How well do first-principles methods describe BiHP4O12 (P-1)?

Volume: expt.: 12.54 Å³/atom (diffraction) | calculated: r2SCAN 12.74 Å³/atom